Relaxed structures from a DFT study of interstitial Fe in ZnS (F-43m)

They can include metastable forms and reference structures, such as a clean host or a free molecule. Learned potentials proposed many of the starting structures, and made any amorphous part.

A periodic cell (FeS64Zn64, charge +1, atomic moments summing to 2.9 μB), relaxed in r2SCAN:
129
Lattice="-10.7802 0 10.7802 0 10.7802 10.7802 -10.7802 10.7802 0" pbc="T T T"
Zn -10.782 8.087 2.695
Zn -8.085 10.783 2.7
S -6.76 6.777 4.006
S -9.437 9.433 4.043
S -12.1 12.111 4.014
S -4.075 4.021 4.056
Zn -10.791 5.394 5.396
Zn -5.405 5.524 5.366
Zn -13.469 8.071 5.396
Zn -8.092 8.103 5.394
Zn -10.771 10.78 5.396
Zn -13.36 13.467 5.373
Zn -8.084 13.477 5.393
Fe -5.34 2.666 5.835
S -6.836 4.161 6.69
S -9.44 6.746 6.74
S -4.035 6.755 6.742
S -12.111 9.415 6.74
S -6.74 9.434 6.74
S -14.7 11.979 6.689
S -9.432 12.126 6.741
S -12.119 14.827 6.745
Zn -13.475 5.392 8.089
Zn -2.696 5.395 8.079
Zn -10.778 8.083 8.104
Zn -5.393 8.102 8.088
Zn -8.088 10.78 8.089
Zn -2.698 10.784 8.084
Zn -10.768 13.475 8.087
Zn -5.39 13.476 8.085
Zn -8.084 16.17 8.083
Zn -8.166 5.471 8.192
Zn -13.383 10.693 8.196
Zn -16.205 13.517 8.257
S -12.129 6.735 9.442
S -9.432 9.432 9.443
S -4.042 9.433 9.434
S -6.74 12.126 9.432
S -9.434 14.823 9.432
S -12.132 17.515 9.424
S -9.452 4.032 9.46
S -6.727 6.755 9.459
S -14.831 9.412 9.457
S -17.537 12.118 9.458
S -12.107 12.137 9.462
S -14.806 14.842 9.463
Zn -13.472 2.702 10.771
Zn -10.796 5.395 10.802
Zn -13.47 8.074 10.799
Zn -8.091 8.098 10.8
Zn -2.693 8.086 10.775
Zn -16.165 10.782 10.799
Zn -10.767 10.777 10.802
Zn -5.395 10.778 10.771
Zn -18.875 13.479 10.811
Zn -13.471 13.473 10.807
Zn -8.09 13.474 10.769
Zn -16.174 16.179 10.81
Zn -10.784 16.174 10.773
S -12.14 4.04 12.144
S -14.831 6.733 12.137
S -9.436 6.738 12.135
S -17.526 9.44 12.12
S -12.126 9.429 12.134
S -6.733 9.438 12.14
S -20.216 12.121 12.129
S -14.823 12.127 12.137
S -9.424 12.132 12.14
S -4.03 12.113 12.112
S -17.52 14.823 12.137
S -12.128 14.829 12.127
S -6.753 14.836 12.111
S -14.814 17.515 12.126
S -9.442 17.525 12.116
S -12.122 20.208 12.119
Zn -5.391 13.478 13.383
Zn -13.46 5.42 13.466
Zn -8.089 5.393 13.48
Zn -16.169 8.116 13.46
Zn -10.78 8.086 13.478
Zn -13.473 10.779 13.478
Zn -8.102 10.764 13.467
Zn -21.544 13.482 13.469
Zn -16.171 13.478 13.485
Zn -10.8 13.473 13.467
Zn -13.475 16.17 13.482
Zn -8.1 16.186 13.457
Zn -16.176 18.84 13.464
Zn -13.465 21.551 13.461
S -12.13 6.738 14.832
S -14.824 9.437 14.823
S -9.43 9.432 14.83
S -17.52 12.127 14.826
S -12.131 12.126 14.824
S -6.707 12.151 14.839
S -20.212 14.823 14.826
S -14.822 14.823 14.826
S -9.46 14.839 14.794
S -17.52 17.513 14.826
S -12.124 17.516 14.824
S -14.801 20.171 14.787
Zn -16.159 21.426 16.146
Zn -13.471 8.104 16.168
Zn -16.171 10.785 16.172
Zn -10.79 10.779 16.167
Zn -13.478 13.476 16.172
Zn -8.194 13.487 16.155
Zn -21.553 16.174 16.169
Zn -16.171 16.169 16.173
Zn -18.873 18.852 16.169
S -12.127 9.436 17.519
S -14.824 12.127 17.519
S -9.444 12.123 17.525
S -17.518 14.821 17.52
S -12.13 14.823 17.521
S -20.217 17.514 17.52
S -14.822 17.515 17.522
S -17.529 20.194 17.524
Zn -10.782 8.087 18.863
Zn -8.087 10.781 18.86
Zn -10.795 13.48 18.868
Zn -16.17 18.852 18.868
S -12.129 12.128 20.213
S -14.823 14.823 20.213
S -17.52 17.517 20.213
S -20.211 20.216 20.205
Zn -16.168 16.175 21.55
Zn -10.781 10.781 21.554
Zn -18.868 18.869 21.554

A periodic cell (FeS27Zn27, charge +1, atomic moments summing to 2.9 μB), relaxed in r2SCAN with forces of up to 0.15 eV/Å left:
55
Lattice="-8.0852 0 8.0852 0 8.0852 8.0852 -8.0852 8.0852 0" pbc="T T T"
Zn -0.003 0.004 0.004
Zn -2.686 2.683 0.011
Zn -5.411 5.408 0.013
Zn -2.684 0.008 2.684
Zn -5.391 2.702 2.701
Zn -0.014 2.682 2.686
Zn -2.704 5.391 2.703
S -4.045 4.038 4.046
S -6.734 6.727 4.039
S -9.441 9.432 4.047
Zn -8.08 8.089 5.348
Zn -5.411 0.01 5.41
Zn -2.702 2.701 5.391
Zn -5.388 5.39 5.389
Zn -0.015 5.406 5.409
Zn -10.717 5.509 5.507
Zn -5.493 10.729 5.487
S -6.733 4.03 6.734
S -4.036 6.728 6.735
S -12.132 9.435 6.741
S -9.442 12.125 6.743
S -9.376 6.766 6.779
S -6.758 9.384 6.765
Zn -8.081 5.342 8.091
Zn -10.821 8.071 8.071
Zn -5.347 8.085 8.086
Zn -13.484 10.776 8.1
Zn -8.067 10.819 8.067
Zn -10.776 13.484 8.098
S -9.442 4.038 9.443
S -12.132 6.736 9.444
S -6.764 6.759 9.39
S -9.349 9.343 9.355
S -14.829 9.431 9.436
S -4.043 9.434 9.444
S -6.743 12.126 9.444
S -9.434 14.824 9.434
S -12.104 12.102 9.496
Zn -10.636 10.626 10.628
Zn -5.49 5.484 10.723
Zn -13.485 8.101 10.777
Zn -8.066 8.066 10.825
Zn -8.103 13.483 10.778
S -9.443 6.735 12.134
S -6.74 9.437 12.135
S -12.11 9.491 12.114
S -14.824 12.124 12.128
Fe -12.065 12.118 12.108
S -9.503 12.104 12.109
S -12.128 14.815 12.13
Zn -10.778 8.1 13.485
Zn -8.104 10.778 13.482
S -9.436 9.429 14.831
S -12.127 12.126 14.825
S -14.83 14.822 14.83

A periodic cell (FeS27Zn27, charge +1, atomic moments summing to 2.8 μB), relaxed in r2SCAN:
55
Lattice="-8.0852 0 8.0852 0 8.0852 8.0852 -8.0852 8.0852 0" pbc="T T T"
Zn -5.396 2.788 2.687
Zn -8.066 5.406 2.707
Zn -2.714 5.401 2.704
Zn -10.671 8.083 2.684
S -4.042 4.031 4.055
S -6.73 6.739 4.05
S -9.42 9.431 4.055
Zn -5.385 5.409 5.388
Zn -0.007 5.387 5.394
Zn -8.065 8.099 5.394
Zn -10.776 10.785 5.395
Zn -8.127 2.794 5.479
Zn -10.706 5.386 5.462
Zn -13.495 8.103 5.485
S -4.024 6.724 6.734
S -12.124 9.438 6.745
S -6.733 9.447 6.738
S -9.437 12.12 6.739
S -6.713 4.074 6.775
S -9.4 6.763 6.773
Zn -10.701 2.79 8.042
Zn -5.36 8.113 8.003
Zn -13.474 5.406 8.094
Zn -8.073 5.413 8.108
Zn -16.155 8.098 8.096
Zn -10.797 8.092 8.1
Zn -13.477 10.777 8.103
Zn -8.094 10.787 8.084
Zn -10.776 13.475 8.088
S -12.131 6.734 9.441
S -14.818 9.43 9.446
S -9.451 9.442 9.425
S -3.979 9.457 9.38
S -12.113 12.108 9.428
S -6.747 12.127 9.419
S -9.408 14.802 9.421
S -9.405 4.068 9.46
S -6.691 6.788 9.488
Zn -13.469 8.097 10.791
Zn -8.204 8.11 10.814
Zn -16.161 10.781 10.789
Zn -10.778 10.79 10.797
Zn -13.46 13.382 10.797
Fe -5.282 8.251 10.926
S -9.454 6.717 12.149
S -12.119 9.434 12.133
S -14.824 12.111 12.146
S -9.426 12.143 12.134
S -12.103 14.765 12.147
S -6.831 9.465 12.175
Zn -10.782 8.105 13.481
Zn -13.457 10.787 13.48
S -9.423 9.43 14.835
S -12.123 12.144 14.826
S -14.835 14.804 14.828

A periodic cell (FeS27Zn27, charge +3, net moment 5 μB), relaxed in HSE06:
55
Lattice="-8.0852 0 8.0852 0 8.0852 8.0852 -8.0852 8.0852 0" pbc="T T T"
Zn -0.127 0.129 0.128
Zn -2.614 2.616 0.107
Zn -5.408 5.41 0.24
Zn -2.593 0.13 2.594
Zn -0.112 2.61 2.609
Zn -5.399 2.731 2.732
Zn -8.072 5.405 2.733
Zn -2.731 5.396 2.732
Zn -5.408 8.071 2.734
S -4.057 4.051 4.061
S -6.744 6.737 4.065
S -9.441 9.441 4.089
Zn -5.403 0.241 5.403
Zn -8.075 2.73 5.408
Zn -2.731 2.731 5.403
Zn -10.566 5.411 5.397
Zn -5.403 5.399 5.406
Zn -0.239 5.408 5.407
Zn -8.073 8.073 5.399
Zn -2.732 8.072 5.409
Zn -5.404 10.568 5.401
S -6.747 4.051 6.749
S -4.06 6.738 6.747
S -9.423 6.77 6.78
S -6.772 9.418 6.775
S -12.112 9.458 6.782
S -9.462 12.109 6.778
Zn -5.407 2.731 8.076
Zn -8.076 5.395 8.077
Zn -2.732 5.405 8.075
Zn -10.778 8.11 8.114
Zn -5.397 8.074 8.075
Zn -8.107 10.781 8.109
S -9.446 4.078 9.447
S -6.778 6.771 9.425
S -9.445 9.445 9.446
S -4.085 9.442 9.444
S -12.115 12.108 9.428
S -9.444 14.797 9.447
S -12.112 6.77 9.469
S -14.803 9.439 9.451
S -6.774 12.11 9.466
Zn -5.398 5.408 10.566
Zn -8.114 8.112 10.777
Zn -10.783 10.781 10.784
S -9.465 6.771 12.113
S -12.116 9.417 12.118
S -6.779 9.458 12.113
S -9.425 12.109 12.117
S -14.795 12.168 12.181
S -12.177 14.787 12.18
Fe -13.486 13.48 13.49
S -9.449 9.44 14.806
S -12.177 12.168 14.799
S -14.796 14.787 14.799

A periodic cell (FeS27Zn27, charge +2, net moment 4 μB), relaxed in HSE06:
55
Lattice="-8.0852 0 8.0852 0 8.0852 8.0852 -8.0852 8.0852 0" pbc="T T T"
Zn -5.398 2.899 2.707
Zn -8.074 5.43 2.718
Zn -10.6 8.116 2.713
Zn -5.4 8.11 2.71
S -4.034 4.083 4.083
S -6.741 6.758 4.059
S -9.413 9.476 4.088
Zn -2.692 2.737 5.414
Zn -5.405 5.433 5.396
Zn -0.014 5.413 5.409
Zn -8.074 8.102 5.397
Zn -2.721 8.117 5.399
Zn -8.174 2.809 5.49
Zn -10.724 5.35 5.469
Zn -13.485 8.118 5.569
S -4.035 6.738 6.742
S -6.762 9.478 6.736
S -6.728 4.067 6.762
S -9.442 6.773 6.753
S -12.117 9.48 6.767
S -9.437 12.155 6.752
Zn -5.399 8.115 7.938
Zn -10.709 2.799 8.025
Zn -8.159 5.355 8.04
Zn -13.479 5.438 8.112
Zn -2.693 5.411 8.091
Zn -16.159 8.116 8.118
Zn -10.81 8.106 8.106
Zn -13.487 10.796 8.117
Zn -8.104 10.818 8.088
S -9.472 9.48 9.422
S -12.118 12.139 9.427
S -6.765 12.168 9.422
S -9.418 14.821 9.432
S -9.436 4.063 9.47
S -12.135 6.761 9.452
S -6.743 6.761 9.454
S -4.04 9.449 9.457
S -14.824 9.453 9.451
Zn -10.803 5.431 10.793
Zn -8.279 8.118 10.788
Fe -5.398 8.129 10.805
Zn -16.158 10.794 10.793
Zn -10.81 10.8 10.801
Zn -13.483 13.342 10.796
S -12.135 9.446 12.139
S -6.756 9.451 12.138
S -9.441 12.151 12.124
S -12.129 14.847 12.141
S -9.462 6.746 12.163
S -14.845 12.133 12.166
Zn -13.472 10.791 13.474
S -9.434 9.435 14.841
S -12.153 12.15 14.84
S -14.849 14.828 14.851

A periodic cell (FeS27Zn27, charge +1, net moment 3 μB), relaxed in HSE06 with forces of up to 0.20 eV/Å left:
55
Lattice="-8.0852 0 8.0852 0 8.0852 8.0852 -8.0852 8.0852 0" pbc="T T T"
Zn -2.601 2.614 0.029
Zn -5.376 5.367 0.126
Zn -2.604 0.038 2.61
Zn -0.017 2.625 2.619
Zn -5.373 2.688 2.691
Zn -8.076 5.388 2.716
Zn -2.692 5.371 2.698
Zn -5.382 8.071 2.713
S -4.035 4.023 4.037
S -9.415 9.421 4.033
S -6.73 6.728 4.053
Zn -5.374 0.089 5.365
Zn -8.073 2.696 5.384
Zn -2.688 2.693 5.374
Zn -10.683 5.41 5.388
Zn -5.379 5.381 5.383
Zn -0.094 5.372 5.375
Zn -8.077 8.078 5.385
Zn -2.7 8.069 5.382
Zn -5.401 10.69 5.408
S -6.73 4.031 6.726
S -4.042 6.731 6.73
S -12.108 9.434 6.736
S -9.444 12.105 6.748
S -9.422 6.748 6.752
S -6.75 9.409 6.753
Zn -5.383 2.697 8.065
Zn -8.077 5.376 8.064
Zn -2.708 5.386 8.07
Zn -16.148 8.067 8.081
Zn -10.78 8.092 8.091
Zn -5.379 8.078 8.075
Zn -8.09 10.776 8.089
S -9.417 4.032 9.428
S -6.765 6.752 9.405
S -14.789 9.395 9.409
S -9.441 9.436 9.433
S -4.027 9.418 9.42
S -12.122 12.11 9.425
S -9.4 14.786 9.402
S -12.104 6.739 9.454
S -6.756 12.1 9.459
Zn -5.398 5.414 10.661
Zn -8.097 8.096 10.77
Zn -10.786 10.776 10.781
S -9.438 6.736 12.108
S -12.128 9.425 12.136
S -6.746 9.436 12.107
S -14.871 12.105 12.087
S -9.433 12.112 12.127
S -12.099 14.88 12.068
Fe -13.301 13.329 13.368
S -9.396 9.383 14.804
S -14.771 14.763 14.783
S -12.096 12.086 14.924

A periodic cell (FeS27Zn27, net moment 2 μB), relaxed in HSE06 with forces of up to 0.12 eV/Å left:
55
Lattice="-8.0852 0 8.0852 0 8.0852 8.0852 -8.0852 8.0852 0" pbc="T T T"
Zn -2.659 2.667 0.024
Zn -5.42 5.42 0.039
Zn -2.663 0.013 2.666
Zn -5.386 2.701 2.685
Zn -0.009 2.671 2.663
Zn -8.06 5.396 2.684
Zn -5.394 8.057 2.681
S -4.032 4.026 4.038
S -9.427 9.429 4.037
S -6.733 6.731 4.053
Zn -5.398 0.075 5.399
Zn -8.078 2.702 5.381
Zn -5.382 5.381 5.384
Zn -0.05 5.42 5.422
Zn -8.093 8.078 5.388
Zn -2.681 8.063 5.393
Zn -5.355 10.645 5.352
Zn -10.771 10.781 5.389
S -6.737 4.037 6.733
S -9.425 6.71 6.727
S -4.046 6.734 6.732
S -6.724 9.394 6.732
S -12.115 9.445 6.755
S -9.433 12.114 6.753
Zn -8.099 0.028 8.097
Zn -5.386 2.707 8.078
Zn -8.079 5.389 8.09
Zn -2.688 5.398 8.067
Zn -10.766 8.077 8.071
Zn -5.384 8.073 8.1
Zn -8.073 10.764 8.072
S -9.428 4.033 9.437
S -12.114 6.742 9.431
S -6.721 6.713 9.445
S -14.809 9.429 9.429
S -9.427 9.422 9.425
S -4.035 9.427 9.436
S -12.085 12.105 9.398
S -6.748 12.114 9.428
S -9.426 14.811 9.429
Zn -13.417 13.439 10.729
Zn -10.781 5.389 10.776
Zn -8.076 8.08 10.769
Zn -10.782 10.777 10.79
S -9.434 6.739 12.115
S -12.098 9.352 12.096
S -6.746 9.443 12.112
S -14.935 12.142 12.134
S -9.389 12.114 12.089
S -12.139 14.919 12.133
Fe -13.147 13.028 13.184
Zn -10.714 13.452 13.418
S -9.429 9.434 14.814
S -14.833 14.86 14.832
S -12.124 12.133 14.945

A periodic cell (FeS27Zn27, charge -1, net moment 1 μB), relaxed in HSE06 with forces of up to 0.10 eV/Å left:
55
Lattice="-8.0852 0 8.0852 0 8.0852 8.0852 -8.0852 8.0852 0" pbc="T T T"
S -4.004 4.002 4.005
S -6.703 6.694 4.006
S -9.403 9.395 4.012
Zn -10.609 5.351 5.308
Zn -5.374 0.029 5.369
Zn -5.354 5.36 5.358
Zn -8.068 8.025 5.351
Zn -5.46 10.582 5.435
Zn -10.749 10.755 5.373
S -6.697 4.011 6.714
S -9.4 6.72 6.719
S -4.005 6.691 6.716
S -12.085 9.396 6.72
S -9.379 12.088 6.702
S -6.785 9.335 6.771
Zn -13.427 10.751 8.048
Zn -10.722 13.432 8.034
Zn -10.713 2.652 8.067
Zn -13.446 5.386 8.104
Zn -8.054 5.372 8.054
Zn -5.356 8.038 8.06
Zn -10.685 8.119 8.111
Zn -8.135 10.7 8.129
S -12.063 12.086 9.321
S -9.4 4.019 9.417
S -12.086 6.731 9.403
S -6.728 6.736 9.393
S -14.775 9.391 9.4
S -4.008 9.398 9.399
S -6.706 12.083 9.38
S -9.396 14.785 9.4
S -9.49 9.482 9.482
Zn -5.332 5.365 10.612
Zn -13.433 8.039 10.745
Zn -8.119 8.126 10.684
Zn -16.141 10.732 10.727
Zn -5.371 10.756 10.745
Zn -8.021 13.438 10.719
Zn -10.749 16.141 10.745
Zn -10.752 5.387 10.752
Zn -11.517 11.473 11.547
S -14.923 12.224 11.993
S -9.402 6.73 12.087
S -6.717 9.397 12.082
S -9.286 12.08 12.062
S -12.137 14.863 12.115
S -12.149 9.294 12.154
Fe -13.01 12.791 13.059
Zn -8.095 5.397 13.448
Zn -10.746 8.036 13.442
Zn -8.03 10.751 13.437
S -9.398 9.397 14.776
S -14.794 14.805 14.804
S -11.997 12.208 14.94
Zn -16.148 16.155 16.145

A periodic cell (FeS27Zn27, charge -1, net moment 3 μB), relaxed in HSE06:
55
Lattice="-8.0852 0 8.0852 0 8.0852 8.0852 -8.0852 8.0852 0" pbc="T T T"
Zn -2.647 2.648 0
Zn -5.397 5.412 0.087
Zn 0 2.647 2.647
Zn -10.731 8.083 2.648
Zn -5.372 8.022 2.651
S -4.004 4.009 4.007
S -6.713 6.699 4.019
S -9.404 9.397 4.029
Zn -5.302 10.584 5.296
Zn -5.386 0.078 5.385
Zn -5.358 5.359 5.361
Zn -0.086 5.408 5.394
Zn -8.054 8.047 5.38
Zn -10.752 10.76 5.375
S -6.709 4.008 6.711
S -9.407 6.686 6.697
S -4.014 6.7 6.716
S -12.078 9.401 6.731
S -6.702 9.392 6.708
S -9.4 12.08 6.728
Zn -13.436 10.747 8.037
Zn -10.734 13.446 8.036
Zn -8.046 5.378 8.053
Zn -5.377 8.045 8.059
Zn -10.668 8.108 8.09
Zn -8.094 10.69 8.092
S -12.036 12.05 9.278
S -9.4 4.016 9.404
S -12.069 6.741 9.403
S -6.69 6.684 9.418
S -14.789 9.401 9.405
S -9.438 9.449 9.438
S -4.024 9.397 9.407
S -6.726 12.079 9.401
S -9.398 14.793 9.401
Zn -13.372 13.369 10.63
Zn -10.75 5.383 10.749
Zn -8.092 8.108 10.668
Zn -8.031 13.448 10.732
Zn -5.373 10.76 10.752
Zn -11.555 11.532 11.56
S -9.272 12.057 12.04
S -9.403 6.741 12.072
S -12.07 9.242 12.065
S -6.729 9.402 12.078
S -14.996 12.129 12.141
S -12.127 14.96 12.132
Fe -13.017 12.96 13.035
Zn -8.035 10.748 13.437
Zn -10.616 13.375 13.376
Zn -10.739 8.026 13.455
S -9.404 9.403 14.789
S -14.797 14.797 14.798
S -12.141 12.133 15.006
Zn -16.148 16.163 16.146

A periodic cell (FeS27Zn27, charge +4), relaxed in HSE06:
55
Lattice="-8.0852 0 8.0852 0 8.0852 8.0852 -8.0852 8.0852 0" pbc="T T T"
Zn -0.161 0.146 0.163
Zn -2.512 2.496 0.208
Zn -5.4 5.414 0.279
Zn -0.199 2.502 2.524
Zn -2.56 0.145 2.566
Zn -5.402 2.741 2.738
Zn -8.06 5.389 2.746
Zn -2.744 5.394 2.743
Zn -5.397 8.055 2.754
S -4.055 4.045 4.062
S -6.741 6.728 4.066
S -9.441 9.422 4.108
Zn -5.408 0.318 5.405
Zn -8.07 2.743 5.403
Zn -2.736 2.738 5.409
Zn -10.528 5.413 5.405
Zn -5.401 5.39 5.404
Zn -0.286 5.415 5.397
Zn -8.051 8.055 5.412
Zn -2.753 8.058 5.399
Zn -5.401 10.555 5.4
S -6.745 4.046 6.749
S -4.06 6.728 6.745
S -9.417 6.773 6.791
S -6.767 9.424 6.774
S -12.102 9.464 6.796
S -9.46 12.106 6.776
Zn -5.403 2.74 8.073
Zn -8.061 5.392 8.063
Zn -2.742 5.39 8.065
Zn -10.767 8.114 8.122
Zn -5.404 8.057 8.053
Zn -8.105 10.778 8.107
S -9.444 4.083 9.448
S -6.788 6.778 9.416
S -14.788 9.421 9.449
S -4.099 9.423 9.448
S -9.447 9.459 9.447
S -12.117 12.106 9.431
S -12.1 6.777 9.473
S -6.771 12.105 9.463
S -9.443 14.773 9.451
Zn -5.408 5.414 10.524
Zn -8.122 8.116 10.765
Zn -10.784 10.781 10.785
S -9.476 6.781 12.099
S -12.116 9.421 12.118
S -6.794 9.468 12.098
S -9.428 12.106 12.119
S -12.245 14.743 12.245
S -14.696 12.291 12.282
Fe -13.496 13.557 13.482
S -12.291 12.302 14.686
S -14.734 14.742 14.733
S -9.444 9.423 14.789

A periodic cell (FeS27Zn27, charge -2, net moment 2 μB), relaxed in HSE06 with forces of up to 0.10 eV/Å left:
55
Lattice="-8.0852 0 8.0852 0 8.0852 8.0852 -8.0852 8.0852 0" pbc="T T T"
Zn -5.42 5.425 0.081
Zn -10.744 8.081 2.668
S -4.012 4.008 4.007
S -6.707 6.7 4.011
S -9.397 9.409 4.025
Zn -5.393 0.035 5.386
Zn -5.365 5.361 5.366
Zn -0.075 5.422 5.407
Zn -8.061 8.04 5.373
Zn -10.753 10.756 5.378
S -6.71 4 6.716
S -9.409 6.665 6.676
S -4.014 6.7 6.716
S -12.084 9.392 6.72
S -6.695 9.372 6.694
S -9.407 12.085 6.733
Zn -13.42 10.753 8.04
Zn -10.741 13.444 8.041
Zn -8.087 0.037 8.073
Zn -8.046 5.381 8.06
Zn -5.379 8.038 8.074
Zn -10.675 8.085 8.069
Zn -8.085 10.685 8.076
S -12.03 12.05 9.266
S -9.397 4.012 9.403
S -12.078 6.739 9.404
S -6.677 6.665 9.433
S -14.796 9.433 9.418
S -9.428 9.427 9.412
S -4.02 9.401 9.406
S -6.737 12.081 9.403
S -9.401 14.807 9.398
Zn -10.747 5.382 10.743
Zn -13.46 8.027 10.722
Zn -8.085 8.091 10.665
Zn -5.383 10.752 10.747
Zn -13.343 13.361 10.708
Zn -8.027 13.455 10.723
Zn -16.135 10.786 10.785
Zn -11.543 11.509 11.576
S -12.054 9.188 12.047
S -9.225 12.042 12.009
S -9.404 6.737 12.077
S -6.722 9.385 12.079
S -12.143 14.986 12.107
S -14.989 12.174 12.179
Fe -12.933 12.872 13.047
Zn -10.633 13.371 13.318
Zn -13.374 10.572 13.352
Zn -8.027 10.748 13.424
Zn -10.733 8.027 13.459
S -9.426 9.441 14.789
S -14.835 14.834 14.831
S -12.2 12.161 15.027
Zn -10.784 10.785 16.148

A periodic cell (FeS27Zn27, charge +4, net moment 4 μB), relaxed in HSE06 with forces of up to 0.12 eV/Å left:
55
Lattice="-8.0852 0 8.0852 0 8.0852 8.0852 -8.0852 8.0852 0" pbc="T T T"
Zn -0.126 0.126 0.124
Zn -2.62 2.62 0.101
Zn -5.413 5.407 0.237
Zn -2.594 0.128 2.595
Zn -0.108 2.612 2.613
Zn -5.401 2.729 2.732
Zn -8.079 5.406 2.725
Zn -2.728 5.406 2.729
Zn -5.412 8.085 2.731
S -4.055 4.049 4.06
S -6.747 6.729 4.06
S -9.443 9.442 4.088
Zn -5.403 0.237 5.405
Zn -8.075 2.73 5.403
Zn -2.731 2.727 5.407
Zn -10.571 5.406 5.391
Zn -5.402 5.408 5.404
Zn -0.237 5.404 5.413
Zn -8.075 8.085 5.397
Zn -2.73 8.085 5.412
Zn -5.403 10.577 5.401
S -6.748 4.05 6.75
S -4.056 6.73 6.751
S -9.42 6.764 6.773
S -6.775 9.415 6.779
S -12.109 9.452 6.786
S -9.467 12.102 6.779
Zn -5.404 2.729 8.077
Zn -8.078 5.404 8.079
Zn -2.724 5.404 8.082
Zn -10.775 8.112 8.115
Zn -5.394 8.085 8.077
Zn -8.112 10.787 8.115
S -9.446 4.072 9.446
S -6.771 6.766 9.422
S -14.806 9.441 9.447
S -9.447 9.434 9.448
S -4.084 9.442 9.445
S -12.114 12.103 9.422
S -9.444 14.803 9.447
S -12.117 6.768 9.473
S -6.774 12.102 9.471
Zn -5.393 5.404 10.571
Zn -8.114 8.113 10.776
Zn -10.778 10.79 10.779
S -9.469 6.768 12.119
S -12.111 9.413 12.114
S -6.782 9.452 12.11
S -9.419 12.103 12.116
S -14.795 12.169 12.184
S -12.182 14.786 12.183
Fe -13.489 13.485 13.49
S -9.446 9.443 14.807
S -12.18 12.168 14.798
S -14.794 14.786 14.798

A periodic cell (FeS27Zn27, charge +3, net moment 5 μB), relaxed in DD-RSH-CAM:
55
Lattice="-8.0852 0 8.0852 0 8.0852 8.0852 -8.0852 8.0852 0" pbc="T T T"
Zn -0.119 0.12 0.121
Zn -2.619 2.619 0.102
Zn -5.407 5.408 0.259
Zn -2.6 0.12 2.601
Zn -0.106 2.614 2.615
Zn -5.399 2.729 2.73
Zn -8.073 5.406 2.732
Zn -2.729 5.394 2.731
Zn -5.409 8.071 2.733
S -4.056 4.051 4.059
S -6.744 6.738 4.066
S -9.443 9.443 4.088
Zn -5.403 0.261 5.404
Zn -8.076 2.728 5.408
Zn -2.729 2.729 5.403
Zn -10.547 5.409 5.398
Zn -5.403 5.396 5.406
Zn -0.259 5.406 5.407
Zn -8.075 8.074 5.398
Zn -2.731 8.073 5.41
Zn -5.403 10.55 5.402
S -6.749 4.052 6.75
S -4.061 6.739 6.747
S -9.419 6.775 6.784
S -6.775 9.415 6.778
S -12.106 9.462 6.787
S -9.465 12.106 6.783
Zn -5.407 2.729 8.077
Zn -8.077 5.393 8.078
Zn -2.731 5.404 8.076
Zn -10.776 8.11 8.115
Zn -5.396 8.074 8.076
Zn -8.107 10.778 8.11
S -9.447 4.077 9.447
S -6.782 6.777 9.421
S -14.803 9.441 9.45
S -9.446 9.447 9.445
S -4.084 9.443 9.445
S -12.11 12.104 9.425
S -9.444 14.797 9.447
S -12.107 6.776 9.472
S -6.779 12.107 9.469
Zn -5.399 5.407 10.547
Zn -8.115 8.112 10.776
Zn -10.782 10.778 10.784
S -9.469 6.777 12.109
S -12.113 9.414 12.114
S -6.784 9.462 12.107
S -9.422 12.106 12.113
S -14.8 12.166 12.176
S -12.174 14.794 12.176
Fe -13.487 13.485 13.489
S -9.447 9.441 14.806
S -12.173 12.166 14.803
S -14.8 14.793 14.802

A periodic cell (FeS27Zn27, charge +2, net moment 4 μB), relaxed in DD-RSH-CAM:
55
Lattice="-8.0852 0 8.0852 0 8.0852 8.0852 -8.0852 8.0852 0" pbc="T T T"
Zn -5.399 2.908 2.707
Zn -8.074 5.428 2.718
Zn -10.589 8.115 2.712
Zn -5.4 8.109 2.711
S -4.03 4.086 4.087
S -6.741 6.759 4.059
S -9.41 9.481 4.093
Zn -2.69 2.738 5.416
Zn -5.405 5.432 5.397
Zn -0.016 5.41 5.411
Zn -8.073 8.101 5.398
Zn -2.72 8.117 5.399
Zn -8.173 2.808 5.491
Zn -10.723 5.348 5.471
Zn -13.487 8.119 5.578
S -4.032 6.735 6.74
S -6.766 9.482 6.735
S -6.726 4.067 6.762
S -9.442 6.776 6.753
S -12.114 9.484 6.768
S -9.437 12.156 6.751
Zn -5.397 8.115 7.929
Zn -10.708 2.799 8.025
Zn -8.16 5.353 8.038
Zn -13.478 5.437 8.112
Zn -2.691 5.409 8.09
Zn -16.16 8.115 8.117
Zn -10.81 8.105 8.106
Zn -13.487 10.795 8.117
Zn -8.106 10.819 8.086
S -6.754 6.753 9.445
S -9.475 9.485 9.417
S -4.03 9.462 9.446
S -12.114 12.137 9.423
S -6.769 12.171 9.418
S -9.414 14.817 9.427
S -9.436 4.064 9.472
S -12.135 6.761 9.452
S -14.824 9.453 9.451
Zn -10.803 5.43 10.794
Zn -8.29 8.119 10.79
Fe -5.398 8.126 10.805
Zn -16.158 10.793 10.793
Zn -10.809 10.799 10.801
Zn -13.482 13.332 10.796
S -12.135 9.446 12.139
S -6.768 9.465 12.149
S -9.442 12.151 12.122
S -9.465 6.742 12.168
S -14.848 12.131 12.169
S -12.119 14.838 12.151
Zn -13.472 10.79 13.474
S -9.434 9.434 14.841
S -12.155 12.151 14.84
S -14.853 14.825 14.853
